Calculated properties

When VB2F8 in C2/m is calculated with rev-vdW-DF2, the largest spin moment on one atom is 2.694 μB.
When MnS₂ in R3̄m, no. 166 is calculated with r2SCAN+rVV10, the largest spin moment on one atom is 3.109 μB. When MnS2 (pyrite, Pa-3) is measured, the ordered moment is 5 μB (for Mn).
When MgV2O5 in Cmcm is calculated with r2SCAN+rVV10, the largest spin moment on one atom is 0.777 μB.
We ran PBEsol+SOC on ZnCoSr₂O₂Se₂ in P3m1, no. 156 (remark: not the ground state) and found that its largest spin moment on one atom is 2.307 μB and its largest orbital moment on one atom, in size is 0.160 μB.
We ran r2SCANh on SrTiF5 in C2/c and found that its largest spin moment on one atom is 0.763 μB.
When FeNaCs₂Cl₆ double perovskite in Fm3̄m, no. 225 (applied [001]–[110] shear of +1.5%) is calculated with r2SCAN, the largest spin moment on one atom is 4.072 μB, the energy relative to the unstrained cell is 0.264 meV/atom and the shear stress is 0.203 GPa. As measured, unstrained FeNaCs2Cl6 (Fm-3m) has an ordered moment of 3.4 μB (for Fe, 1.5 K, neutron powder diffraction).
When CrTiNa₂Se₄ in P2/m, no. 10 is calculated with r2SCAN+SOC, the largest spin moment on one atom is 3.313 μB and the largest orbital moment on one atom, in size is 0.022 μB.
When Bi₂EuNa₃S₆ in C2/m, no. 12 is calculated with HSE06, the largest spin moment on one atom is 6.127 μB.
We ran BEEF-vdW on WMoF₁₀ in P1̄, no. 2 and found that its largest spin moment on one atom is 1.159 μB.
We ran LC-ωPBE on CuSiO₃ in Pmma, no. 51 (under uniaxial strain of +3% in the [010] direction) (remark: not the ground state) and found that its largest spin moment on one atom is 0.773 μB.
We ran LDA on FeC₂N₂S₂ in P1̄, no. 2 and found that its largest spin moment on one atom is 3.058 μB. Measurements on FeC2N2S2 (C2/m) find an ordered moment of 4.95 μB (for Fe, 10 K, neutron powder diffraction).
When Ba2V3O9 in P21 (-0.5% biaxial strain in the (001) plane) is calculated with r2SCAN, the largest spin moment on one atom is 0.768 μB, the energy relative to the unstrained cell is 0.281 meV/atom and the mean in-plane stress, positive in tension is -0.622 GPa.
When VH₄O₂Br₂ in C2/m, no. 12 is calculated with HSE06 (remark: not the ground state), the largest spin moment on one atom is 2.219 μB.
When BiOsBa₂O₆ in R3̄, no. 148 is calculated with LDA (remark: not the ground state), the largest spin moment on one atom is 1.783 μB.
We ran PBEsol on MnZrSr₂O₆ in Fm3̄m, no. 225 (remark: not the ground state) and found that its largest spin moment on one atom is 2.459 μB.
We ran BLYP on LiRuF6 in P312 (+3% biaxial strain in the (11-20) plane) and found that its largest spin moment on one atom is 2.059 μB.